CrSiTe₃ (R3̄), two-dimensional structure, 3 ML by HSE06 hybrid DFT (remark: doubtful: the step to a band edge, which was taken from another method's bands, may not hold here) → theoretical band gap 0.9 eV; vs observed: bulk CrSiTe3 (layered rhombohedral R-3): band gap = 0.4 eV (single crystal, 300 K, UV-visible absorption)